Calculated properties

Stillinger-Weber (force field) gives zinc blende ZnSe ((001) plane strained biaxially by +2%) a volume per atom of 23.2 Å³ per atom. In the lab, unstrained ZnSe (F-43m) shows a volume of 22.55 Å³/atom (diffraction).
PBE predicts that In2AlSbAs2 [I-4m2] has a volume per atom of 29.4 Å³ per atom.
LDA predicts that Li [Fm-3m] (+1.2% biaxial strain in the (110) plane) has a volume per atom of 18.9 Å³ per atom. When unstrained Li (Fm-3m) is measured, the volume is 21.35 Å³/atom (diffraction).
PBEsol gives B3 AlAs ((001) plane strained biaxially by -1.5%) a volume per atom of 22.5 Å³ per atom. When unstrained AlAs (F-43m) is measured, the volume is 22.67 Å³/atom (diffraction).
LDA gives the lead cadmium sulfide Pb2CdS3 [P-3m1, #164] a volume per atom of 22.8 Å³ per atom.
LDA predicts that the Mo-Au compound MoAu3 [Fm-3m, #225] (remark: not the ground state) has a volume per atom of 16.2 Å³ per atom.
PBEsol predicts that hexagonal MoP (external pressure of 8 GPa) has a volume per atom of 13.7 Å³ per atom. As measured, MoP (P-6m2) at ambient pressure has a volume of 14.35 Å³/atom (diffraction).
PET-OMat-S (machine-learned potential) gives In3NP2 [Imm2] a volume per atom of 22.5 Å³ per atom.
LDA predicts that the Nb-Ti-Mo compound NbTiMo2 [Fm-3m, #225] has a volume per atom of 15.4 Å³ per atom.
PET-MAD-S 1.6+D3(BJ) (machine-learned potential) gives stishovite (SiO2) a volume per atom of 7.7 Å³ per atom. Experiment gives it a volume of 7.75 Å³/atom (diffraction).
PBEsol gives Au2Bi [Fd-3m] a volume per atom of 20.9 Å³ per atom. In the lab, it shows a volume of 20.87 Å³/atom (diffraction).
PBE gives W2Ag [I4/mmm] a volume per atom of 16.5 Å³ per atom.
PBE gives rock-salt BaS [Fm-3m] a volume per atom of 33.5 Å³ per atom. As measured, it has a volume of 32.58 Å³/atom (diffraction).
r²SCAN predicts that CsCl-type AlRh has a volume per atom of 13.2 Å³ per atom.
SevenNet-l3i5 (machine-learned potential) predicts that the Sn-Cu compound Sn2Cu [P-3m1, #164] (remark: doubtful: it relaxed to a cell whose proportions differ from the given one's by over 8%) has a volume per atom of 22.8 Å³ per atom.
PBE predicts that rock-salt PbTe [Fm-3m] (+1% biaxial strain in the (001) plane) has a volume per atom of 36.0 Å³ per atom. Measurements on unstrained PbTe (Fm-3m) find a volume of 33.61 Å³/atom (298 K, diffraction).
CHGNet 0.3.0 (machine-learned potential) predicts that β-Sn [I4_1/amd, #141] has a volume per atom of 30.1 Å³ per atom. Experimentally, it has a volume of 27.05 Å³/atom (diffraction).
PBEsol+D3(BJ) predicts that ordered K2Te0.5Se0.5 [P4/mmm, #123] has a volume per atom of 37.7 Å³ per atom.
optB88-vdW predicts that bcc Ta ((001) plane strained biaxially by -0.75%) has a volume per atom of 18.1 Å³ per atom. Experiment gives unstrained Ta (Im-3m) a volume of 18.06 Å³/atom (diffraction).
PET-OMAD-S+D3(BJ) (machine-learned potential) predicts that the barium zinc tungsten oxide Ba2ZnWO6 [Fm-3m, #225] has a volume per atom of 13.0 Å³ per atom. In the lab, it shows a volume of 13.37 Å³/atom (diffraction).
PET-MAD-S 1.6 (machine-learned potential) predicts that Cs2GeCl6 [Fm-3m, #225] has a volume per atom of 30.6 Å³ per atom. Experiment gives Cs2GeCl6 (Fm-3m) a volume of 29.56 Å³/atom (diffraction).
PET-OMAD-S (machine-learned potential) predicts that the Ba-Zn-Cd compound Ba3Zn2Cd [P-3m1, #164] has a volume per atom of 33.3 Å³ per atom.
PBEsol gives the cadmium zinc telluride Cd2ZnTe3 [I-4m2, #119] a volume per atom of 32.0 Å³ per atom.
PBE predicts that CrB-type CaSi has a volume per atom of 23.8 Å³ per atom. In the lab, it shows a volume of 24.22 Å³/atom (diffraction).
LDA gives D022 Al3V [I4/mmm, #139] (uniaxially strained by +1.5% along [110]) a volume per atom of 14.0 Å³ per atom.
rSCAN gives Al [Fm-3m, #225] (external pressure of 6 GPa) a volume per atom of 15.1 Å³ per atom. In the lab, Al (Fm-3m) at ambient pressure shows a volume of 16.41 Å³/atom (diffraction).
r²SCAN gives cubic NaO4Cl a volume per atom of 15.9 Å³ per atom. In the lab, it shows a volume of 15.88 Å³/atom (diffraction).
GFN1-xTB (tight binding) predicts that CuAu-ordered GaP0.5As0.5 ((001) plane strained biaxially by -1%) has a volume per atom of 22.9 Å³ per atom.
PBEsol gives WC-type ZrS [P-6m2] a volume per atom of 17.3 Å³ per atom. Experiment gives ZrS (P4/nmm) a volume of 19.88 Å³/atom (diffraction).
r²SCAN gives rock salt CdO a volume per atom of 13.0 Å³ per atom. When it is measured, the volume is 12.94 Å³/atom (diffraction).
LDA predicts that the Ir-Cu compound IrCu [P4/mmm, #123] has a volume per atom of 12.6 Å³ per atom.
PBE gives fcc Au ((001) plane strained biaxially by +1%) a volume per atom of 18.2 Å³ per atom. When unstrained Au (Fm-3m) is measured, the volume is 16.96 Å³/atom (diffraction).